First-principles data

YAu3O6 (P-1) (on the lattice of ScAu3O6) was studied in DD-PBE0, where its calculated VBM–CBM gap equals 2.40 eV.
La4Ti3O12 (R-3) (+1.6% biaxial strain in the (0001) plane) was studied in HSE06, where its calculated VBM–CBM gap equals 4.37 eV. As measured, unstrained La4Ti3O12 (R-3) has a band gap of 3.95 eV (powder, diffuse reflectance onset).
Within rMS-RPBEl, Mo2WMn6Si3 (C2/m) is found to have a calculated VBM–CBM gap of 0.00 eV.
Within PBEsol, scheelite-type lead tungstate (I4₁/a, No. 88) (+1% uniaxial strain along [001], other dimensions held) is found to have a calculated VBM–CBM gap of 3.12 eV. Experimentally, unstrained PbWO4 (I41/a) has a band gap of 4.7 eV (thermoluminescence and photocurrent).
Within HSE06, orthorhombic Ba₃SrNi₄O₈ (Imm2, No. 44) (-0.5% uniaxial strain along [001]) is found to have a calculated VBM–CBM gap of 2.97 eV.
Cs2NaLi2Br5 (P1) (+3% uniaxial strain along [100], other dimensions held) was studied in GW (G0W0 from r2SCAN), where its calculated VBM–CBM gap equals 6.76 eV.
Within HSE12s, cubic MgScIr₄ (F-43m, No. 216) is found to have a calculated VBM–CBM gap of 0.00 eV.
tetragonal CuGa₄AlTe₈ (P-42m, No. 111) (+3% uniaxial strain along [001]) was studied in r²SCAN, where its calculated VBM–CBM gap equals 0.48 eV.
tetragonal Ba₂IrScO₆ (I4/mmm, No. 139) was studied in r²SCAN, where its calculated VBM–CBM gap equals 0.00 eV.
Within HSE06, tetragonal CaAg₂S₄ (I4₁/a, No. 88) is found to have a calculated VBM–CBM gap of 0.34 eV.
SnGeSeTe (R-3m) (R-3m order with 25% unlike pairs) was studied in AM05 (remark: doubtful: the cells may differ in a second way, such as a distortion that only some of them made, so their differences needn't come from the stated change), where its calculated VBM–CBM gap equals 0.00 eV.
Within rVV10, CH5NSe2 (Pc) (at 4 GPa) is found to have a calculated VBM–CBM gap of 0.48 eV.